Computed values

| Crystal | Space group | System | measured | Functional | Volume per atom [Å³ per atom] |
|---|---|---|---|---|---|
| Pb2SbNbO6 | #123 | - | - | DFT-PBEsol | 14.0 |
| Bi2O2Se | #166 | - | Bi2O2Se (I4/mmm): volume 18.49 Å³/atom (diffraction) | optB88-vdW | 20.6 |
| cubic BaZrO3 | - | +1.6% biaxial strain in the (110) plane | unstrained BaZrO3 (Pm-3m): volume 14.73 Å³/atom (diffraction) | DFT-PBE | 15.4 |
| lithium niobium bismuth oxide (Li2NbBiO6) | #146 | +1.5% biaxial strain in the (0001) plane | - | optB88-vdW | 12.5 |
| Ga2TeS | #123 | at 1 GPa | - | DFT-PBE | 22.1 |
| silver indium vanadium oxide (AgInV2O6) | #63 | - | - | PBE+U | 11.2 |
| barium titanium telluride (BaTiTe3) | #194 | - | - | SevenNet-l3i5 (machine-learned potential) | 31.4 |
| Ni2GeSi | #26 | - | - | DFT-PBEsol | 12.5 |
| Cd3SeTe2 | P63mc | - | - | SevenNet-l3i5 (machine-learned potential) | 34.3 |
| orthorhombic ZnSiN2 | - | +0.8% biaxial strain in the (010) plane | - | DFT-PBEsol | 10.4 |
| zirconium hafnium sulfide (ZrHfS4) | #166 | - | - | DFT-PBEsol | 18.3 |
| copper scandium aluminum oxide (Cu2ScAlO4) | #187 | - | - | rigid-ion Morse (force field) | 11.3 |
| V8Cr2O15F5 | Amm2 | - | - | PBE+U | 11.1 |
| Ge2Ga2Te5 | #160 | +1.5% biaxial strain in the (0001) plane | - | DFT (LDA) | 26.2 |
| Ge6SSe2Te3 | #12 | - | - | DFT-PBE | 24.4 |
| monoclinic GaAlO3 | C2/m | +1.6% uniaxial strain along [100] | - | DFT-PBEsol | 10.1 |